{"compound": "orthorhombic CdIn4Sb4S", "space_group": "Imm2, orthorhombic", "method": "DFT-HSE06", "computed direct band gap [eV]": 0.39}
{"compound": "orthorhombic Cs2Zn3Te4", "space_group": "Ibam, orthorhombic", "method": "DFT-HSE06", "computed direct band gap [eV]": 2.67, "computed band gap including spin-orbit coupling [eV]": 2.34}
{"compound": "orthorhombic Cd2SnSiN4", "space_group": "Pmn2_1, orthorhombic", "method": "DFT-HSE06", "computed direct band gap [eV]": 1.34}
{"compound": "La4NiSi5O18", "space_group": "P1", "method": "r2SCAN0", "computed direct band gap [eV]": 3.57, "calculated density [g/cc]": 4.34, "energy above the convex hull of competing phases [meV atom⁻¹]": 156}
{"compound": "rhombohedral SrBi2Te4", "space_group": "R-3m, rhombohedral", "method": "HSE06+D3", "computed direct band gap [eV]": 0.96, "computed band gap including spin-orbit coupling [eV]": 0.10, "calculated density [g/cc]": 7.24, "energy above the convex hull of competing phases [meV atom⁻¹]": 43}
{"compound": "rhombohedral Sr3LaNb3O12", "space_group": "R3, rhombohedral", "method": "DFT-HSE06", "computed direct band gap [eV]": 4.96, "computed band gap including spin-orbit coupling [eV]": 4.81, "calculated density [g/cc]": 5.73, "energy above the convex hull of competing phases [meV atom⁻¹]": 8}
{"compound": "SrGeTeO6", "space_group": "P312", "method": "DFT-HSE06", "computed direct band gap [eV]": 5.32}
{"compound": "monoclinic In8Te12S3", "space_group": "C2/c, monoclinic", "method": "DFT-HSE06", "computed direct band gap [eV]": 1.64, "computed band gap including spin-orbit coupling [eV]": 1.55}
{"compound": "monoclinic Ca2ZnAsN", "space_group": "P2_1/m, monoclinic", "method": "DFT-HSE06", "computed direct band gap [eV]": 1.72, "computed band gap including spin-orbit coupling [eV]": 1.44}
{"compound": "monoclinic P2Te4O13", "space_group": "P2_1/c, monoclinic", "method": "DFT-HSE06", "computed direct band gap [eV]": 4.51}
{"compound": "monoclinic calcium pyrovanadate (Ca2V2O7)", "space_group": "C2/m, monoclinic", "observed": "Ca2V2O7 (P-1): band gap = 2.67 eV (powder, UV-visible absorption edge)", "method": "DFT-HSE06", "computed direct band gap [eV]": 5.08, "calculated density [g/cc]": 3.00, "energy above the convex hull of competing phases [meV atom⁻¹]": -56}
{"compound": "tetragonal In2SnSe", "space_group": "I-42d, tetragonal", "method": "DFT-HSE06", "computed direct band gap [eV]": 0.13, "computed band gap including spin-orbit coupling [eV]": 0.00}